Mg4RbP2Sb (P4/mmm), at the lattice parameters of RbMg4P2As by DFT-r2SCAN -> computed smallest direct gap 1.403 eV
AlZnPtRu (F-43m) by PBEsol+DMFT -> computed band gap 0.00 eV
W4Se5Te3 (P3m1) by r2SCAN+rVV10 -> volume 22.4 Å³/atom
W3Nb (Immm) by SevenNet-0 (machine-learned potential) (remark: without LO-TO splitting) -> highest zone-center phonon frequency 186 cm-1
HgPb3SeTe3 (Amm2) by DFT-r2SCAN (remark: without LO-TO splitting) -> highest zone-center phonon frequency 141 cm-1
cuprite Cu2O by N12 -> volume 12.8 Å³/atom; vs observed: volume = 12.96 Å³/atom (diffraction)
TiAs2O6ClF (P3) by GW (G0W0 from HSE06) -> computed band gap 6.46 eV
TlMgScCl6 (P312) by vdW-DF2 -> formation energy -2.11 eV/atom
3R-WS2, shear strain of +1.5% between the [1-100] and [11-20] directions by DD-r2SCANH -> computed band gap 1.55 eV; vs observed: unstrained WS2 (3R, R3m): optical gap = 2.07 eV
Li4Rb2KCsTe4 (I4mm), (001) biaxial strain, ε = -1.5% by DFT-r2SCAN -> strain normal to the (001) plane 1.459 %
ZnAgIn (P4/nmm) by WC -> density of states within about 0.2 eV of the Fermi level 0.262 states/eV per atom
Ga3VZr2 (R-3m) by PBEsol+SOC -> net magnetic moment 0.08 μB/atom
VNa3H6 (R-3), at the lattice parameters of Na3CrH6 by DFT-r2SCAN -> net magnetic moment 0.20 μB/atom
InGa3AsSb3 (P3m1), on the lattice of InGa3PSb3 by GAM -> density of states within about 0.2 eV of the Fermi level 0.061 states/eV per atom
AlAu (Pnma) by vdW-DF -> volume 18.8 Å³/atom
SrNa2SbH (P4/mmm) by SCAN -> formation energy -0.67 eV/atom
AlRuGa (Cmcm) by MACE-MPA-0 (machine-learned potential) -> shear modulus (Hill average) 92.43 GPa, Young's modulus (Hill average) 232.4 GPa, Poisson's ratio (Hill average) 0.257, longitudinal speed of sound in a polycrystal 6.033 km/s, transverse speed of sound in a polycrystal 3.450 km/s, elastic Debye temperature 472.4 K
Ga2ZnCuLa (I-4m2) by PET-OMat-S (machine-learned potential) -> lowest optical phonon at the zone centre (negative if imaginary) 50.73 cm⁻¹
InGeSb (P63mc), at the lattice parameters of InSnSb by DFT-r2SCAN -> density of states within about 0.2 eV of the Fermi level 0.340 states/eV per atom
BeMgGe2As4 (I-4) by DFT-PBEsol -> computed band gap 0.50 eV
ZnCdMgO3 (P3m1), (0001) biaxial strain, ε = -1% by B1WC -> computed smallest direct gap 1.809 eV
In5As4Sb (I-4m2), +0.8% uniaxial strain along [001] by GFN1-xTB (tight binding) -> volume 29.4 Å³/atom
Si2Te3S (Cm) by optPBE-vdW (remark: doubtful: the cell and its end members may not have kept one structure) -> energy of mixing from SiS2 and SiTe2 in the Ibam structure 22.89 meV/atom
1T-TaSe2 (P-3m1), +1% uniaxial strain along [1-100] by rVV10 -> volume 22.9 Å³/atom; vs observed: unstrained TaSe2 (P63/mmc): volume = 21.67 Å³/atom (diffraction)
PbTe (P63/mmc), -1.6% [11-20] uniaxial strain by PBEsol0 -> volume 33.6 Å³/atom; vs observed: unstrained PbTe (Fm-3m): volume = 29.18 Å³/atom (diffraction)
InCa4 (I4/m) by DFT (LDA) -> shear modulus (Hill average) 9.61 GPa, Young's modulus (Hill average) 25.44 GPa, elastic constant C11 33.09 GPa, elastic constant C12 18.40 GPa, elastic constant C13 17.98 GPa, elastic constant C33 42.49 GPa
InY2AlN4 (I-4) by DFT-PBEsol -> formation energy -1.05 eV/atom
Sc2Cu2SO3 (Cm) by DFT-r2SCAN -> density 4.548 g/cm³, mean distance to the nearest neighbour 1.963 Å, lattice constant a 11.41 Å, lattice constant b 3.337 Å, lattice constant c 5.707 Å, β of the conventional cell 92.86 °
half-Heusler IrTaGe, (110) biaxial strain, ε = +1.6% by DFT-r2SCAN -> density 13.56 g/cm³, mean distance to the nearest neighbour 2.593 Å, shortest distance from Ta to its first shell of neighbours 2.593 Å, longest distance from Ta to its first shell of neighbours 2.623 Å, strain normal to the (110) plane -1.442 %
InLa2CaN (P4/mmm) by DFT-r2SCAN -> density 5.673 g/cm³, mean distance to the nearest neighbour 2.733 Å, lattice constant a 5.132 Å, lattice constant c 4.965 Å, mean distance from the Ca site to its 2 nearest neighbours 2.483 Å
Ti2C (P-3m1) by r2SCAN+SOC -> density of states within about 0.4 eV of the Fermi level 0.782 states/eV per atom
RbP3 (I4/mcm) by DFT-PBEsol -> computed band gap 0.95 eV